* rock salt RbBr: PBEsol a 6.846 angstrom; vs measured: a = 6.868 Å (NaCl structure, x-ray diffraction)
* zinc blende BeSe, single point on the r2SCAN geometry: G0W0 and the Wannier-Mott model, for the lowest exciton, which may be dark or indirect (remark: estimated for the indirect exciton, with the direct one at 5.99 eV, and with the binding by the Wannier–Mott model) computed optical band gap 4.21 eV; vs measured: band gap 4.0 eV
* Li₂ZnGe (F4̄3m), single point on the r2SCAN geometry: HISS computed direct band gap 1.62 eV
* CsSmGeSe₄ (P2₁2₁2₁): SCAN atomic volume 32 Å³/atom; vs measured: volume 31.04 Å³/atom (298 K, diffraction)
* EuF₃ (Pnma): r2SCAN+D4 spin magnetic moment μS on the europium atom 5.90 μ_B
* 1T-ZrSe₂: PBE0 (remark: without LO-TO splitting) highest phonon wavenumber at q = 0 (without LO–TO splitting) 260 1/cm
* Zr2InC MAX phase (P63/mmc): HSE06 modulus of elasticity in shear (isotropic) 93.8 GPa, polycrystalline elastic modulus E 227 GPa, isotropic Poisson's ratio 0.208, stiffness matrix element C11 277 GPa, stiffness matrix element C12 66.0 GPa, stiffness matrix element C13 60.1 GPa
* Heusler Ni2VSn (Fm-3m): PET-OMATPES (a learned potential that was trained on r2SCAN), at its own relaxed structure and not DFT's atomic volume 14 Å³/atom; vs measured: volume 13.74 Å³/atom (diffraction)
* ilmenite-type MnTiO₃: PBE computed bandgap 1.4 eV
* B1 CrN: PBE (remark: in its own antiferromagnetic order) magnetization M 0.0 μB per atom
* CeIr₂ (Fd3̄m): HSE06+D3 a 7.432 angstrom; vs measured: a = 7.571 Å (C15 Cu2Mg type)
* NaCl-type CaSe: vdW-DF-cx formation energy -2.1 eV/atom; vs measured: formation enthalpy -368.2 kJ/mol (B1, 298.15 K)
* LuNiSi₃ (Cmmm): vdW-DF3-opt2 formation energy -0.7 eV/atom
* rock-salt LiBr (Fm-3m): r2SCAN+D3 a 5.421 angstrom; vs measured: a = 5.5 Å (rock-salt, powder X-ray diffraction)
* C14 YOs₂: optB86b-vdW a 5.291 angstrom, lattice parameter c 8.828 angstrom; vs measured: a = 5.307, c = 8.786 Å (MgZn2 type (C14))
* Heusler Rh₂MnGe (Fm3̄m): rev-vdW-DF2 formation energy -0.4 eV/atom